Computed values

[DFT (PBEsol)] Nb2MoIr [P4/mmm] (remark: without LO-TO splitting): highest zone-center phonon frequency = 233 cm-1
[PET-MAD-S 1.6+D3(BJ) (machine-learned potential)] monoclinic BaAs2H8 [C2/m] (remark: doubtful: it relaxed to a cell whose proportions differ from the given one's by over 8%; without LO-TO splitting): highest zone-center phonon frequency = 2191 cm-1
[PET-OMAD-S (machine-learned potential)] GaSb-I, -0.8% equibiaxial strain in (001) (remark: without LO-TO splitting): highest zone-center phonon frequency = 218 cm-1; vs measured: GaSb (F-43m): highest zone-centre phonon 226 cm⁻¹ (by Raman scattering, on a bulk sample)
[MACE-MPA-0 (machine-learned potential)] orthorhombic La2SbTe [Imma] (remark: without LO-TO splitting): highest zone-center phonon frequency = 134 cm-1
[PET-OMat-S+D3(BJ) (machine-learned potential)] triclinic C20H18F2N2O4 [P-1], at a pressure of 0.5 GPa (remark: doubtful; without LO-TO splitting): highest zone-center phonon frequency = 3169 cm-1
[PET-OMat-S (machine-learned potential)] FeRhCo2 [P4/mmm] (remark: without LO-TO splitting): highest zone-center phonon frequency = 251 cm-1
[PET-OMAD-S (machine-learned potential)] orthorhombic Sr2Cu2GaGe3 [Amm2] (remark: without LO-TO splitting): highest zone-center phonon frequency = 219 cm-1
[DFT (PBEsol)] rhombohedral NiCo2TiO6 [R3] (remark: without LO-TO splitting): highest zone-center phonon frequency = 644 cm-1
[MACE-MPA-0 (machine-learned potential)] orthorhombic InCdBi [Pnma] (remark: without LO-TO splitting): highest zone-center phonon frequency = 95 cm-1
[HSE06+D3(BJ)] triclinic C16H30Si2 [P-1], at a pressure of 0.5 GPa (remark: without LO-TO splitting): highest zone-center phonon frequency = 3162 cm-1
[DFT (PBEsol)] Zn2SiO4 [I-42d], -1% uniaxial strain along [001] (remark: without LO-TO splitting): highest zone-center phonon frequency = 913 cm-1
[HISS] Sc3SnN2 [P63/mmc] (remark: without LO-TO splitting): highest zone-center phonon frequency = 570 cm-1
[SevenNet-0 (machine-learned potential)] Co5NiCu4 [P3m1] (remark: without LO-TO splitting): highest zone-center phonon frequency = 268 cm-1
[MACE-MPA-0 (machine-learned potential)] rhombohedral Al6BAs7 [R3m] (remark: without LO-TO splitting): highest zone-center phonon frequency = 462 cm-1
[SevenNet-l3i5+D3(BJ) (machine-learned potential)] monoclinic KGdSeS [P2/m] (remark: without LO-TO splitting): highest zone-center phonon frequency = 236 cm-1
[rVV10] HfNbSe2Te2 [Cm] (remark: without LO-TO splitting): highest zone-center phonon frequency = 227 cm-1
[DFT (PBEsol)] Rh3Zn2As [P-3m1] (remark: without LO-TO splitting): highest zone-center phonon frequency = 236 cm-1
[r2SCAN+D3(BJ)] triclinic C28H30O2S2 [P-1] (remark: without LO-TO splitting): highest zone-center phonon frequency = 3193 cm-1
[DFT (PBEsol)] cubic NaAg3HfS4 [P-43m] (remark: without LO-TO splitting): highest zone-center phonon frequency = 374 cm-1
[MACE-MPA-0+D3(BJ) (machine-learned potential)] hexagonal InAl3Se4 [P6_3mc] (remark: without LO-TO splitting): highest zone-center phonon frequency = 421 cm-1
[DFT (PBEsol)] BaPdO3 [P63/mmc] (remark: without LO-TO splitting): highest zone-center phonon frequency = 594 cm-1
[DFT (PBEsol)] cubic PdFe [Pm-3m] (remark: not the ground state; without LO-TO splitting): highest zone-center phonon frequency = 185 cm-1
[DFT (PBEsol)] La2Pd6In [P-3m1] (remark: without LO-TO splitting): highest zone-center phonon frequency = 235 cm-1
[DFT (PBEsol)] orthorhombic MgIn2SnN4 [Pmm2] (remark: without LO-TO splitting): highest zone-center phonon frequency = 644 cm-1
[DFT (PBEsol)] Sr2ZrPt3Sb4 [P-4m2] (remark: without LO-TO splitting): highest zone-center phonon frequency = 220 cm-1
[MACE-MPA-0 (machine-learned potential)] tetragonal NdAs2O4Cl [P4/mmm] (remark: without LO-TO splitting): highest zone-center phonon frequency = 516 cm-1
[PET-OMat-S (machine-learned potential)] orthorhombic CdTiN2 [Pna2_1] (remark: without LO-TO splitting): highest zone-center phonon frequency = 761 cm-1
[SevenNet-0 (machine-learned potential)] hexagonal MnWN2 [P6_3/mmc] (remark: without LO-TO splitting): highest zone-center phonon frequency = 603 cm-1
[DFT (r2SCAN)] hexagonal FeMg6Ge2 [P-62m] (remark: doubtful: the run may have ended in a false, metastable or unconverged electronic or spin state; without LO-TO splitting): highest zone-center phonon frequency = 313 cm-1
[DFT (PBEsol)] tetragonal HfTiSi2O8 [I-4m2] (remark: without LO-TO splitting): highest zone-center phonon frequency = 1055 cm-1
[r2SCAN+D3(BJ)] triclinic C14H16Cu2N8S4 [P-1] (remark: without LO-TO splitting): highest zone-center phonon frequency = 3621 cm-1
[DFT (PBEsol)] monoclinic Ca2Ta2O7 [P2_1] (remark: without LO-TO splitting): highest zone-center phonon frequency = 886 cm-1